Calculated properties

Calculations on tetragonal perovskite PbTiO3 with r2SCAN yield a directionally averaged hole effective mass (harmonic mean) of 0.505 m₀.
Calculations on Ir2Pt2GeSi3 (space group Pm) (+3% uniaxial strain along [100]) with PET-OMAD-S (machine-learned potential) yield an E_strain of 9.719 meV/atom and a uniaxial normal stress (compression negative) of 6.623 GPa.
With r2SCAN, we obtain for cesium nickel chloride (CsNiCl3) (space group P63/mmc) (remark: doubtful: it includes the strain energy of another functional's geometry) a ΔHf of -1.6 eV per atom.
Calculations on Ni4GeSi3 (space group R3) (+3.6% shear strain between [11-20] and [0001]) with PBEsol yield an average nearest-neighbor distance of 2.350 Å, a minimum first-shell coordination distance d_min of Si of 2.324 Å and a first-shell Si bond distance (max.) of 2.890 Å.
With PBEsol, we obtain for PbSb2O6 (space group R-3m) a me* of 2.52 m₀.
Calculations on ideal beta-cristobalite SiO2 (ε_[111] = -1.2%, uniaxial) with Vashishta (force field) (remark: without LO-TO splitting) yield a highest phonon wavenumber at q = 0 (without LO–TO splitting) of 575 cm^-1. Experiment gives unstrained SiO2 (P42/mnm) a highest zone-centre phonon of 966.2 cm⁻¹ (Raman).
Calculations on HfSnS4 (space group Cmmm) (+1% biaxial strain in the (001) plane) with PBE yield an average volume per atom of 24 Å³ per atom.
Calculations on Cr2SeTe (space group P4mm) with LDA (VWN) yield a magnetic moment per atom of 0.1 Bohr magnetons per atom.
With LDA, we obtain for TaWCN (space group Pmm2) a density of states N(E) averaged over approximately EF ± 0.2 eV of 0.096 states/eV per atom.
Calculations on the Ni-Ag-In compound NiAgIn (space group P3m1) with LDA yield a density of states N(E) averaged over approximately EF ± 0.2 eV of 0.463 states/eV per atom.
With HSE06, we obtain for TiSiO4 (space group Cmmm) (ε_[001] = +1.5%, uniaxial) a calculated electronic band gap of 2.7 eV.
Calculations on NaCl-type SnSe with r2SCAN yield a bulk modulus B0 of 54 GPa. In the lab, SnSe (Pnma) shows a bulk modulus of 31 GPa (isothermal).
With MACE-MPA-0 (machine-learned potential), we obtain for strontium lead oxide (SrPbO2) (space group Pma2) a frequency of the lowest Γ-point optical mode (negative values denote imaginary frequencies) of -123.5 cm^-1.
With GW (G₀W₀@PBE), we obtain for sodium magnesium arsenide (NaMgAs) (space group P4/nmm) (ε_[100] = -1.5%, uniaxial) a calculated minimum direct band gap of 1.842 eV.
With PBE, we obtain for Zn3SSeTe (space group P3m1) a directionally averaged hole effective mass (harmonic mean) of 0.209 m₀, an isotropic shear modulus μ (Hill approximation) of 26.19 GPa, an E_VRH of 67.62 GPa, a stiffness matrix element C11 of 93.72 GPa and a stiffness matrix element C12 of 35.18 GPa.
With optB88-vdW, we obtain for Ga3Ge2 (space group R-3m) (on the lattice of Sn3Ge2) (remark: doubtful: a control may not isolate what it is meant to, or may not be quite as described) a density of states N(E) averaged over approximately EF ± 0.2 eV of 0.372 states/eV per atom.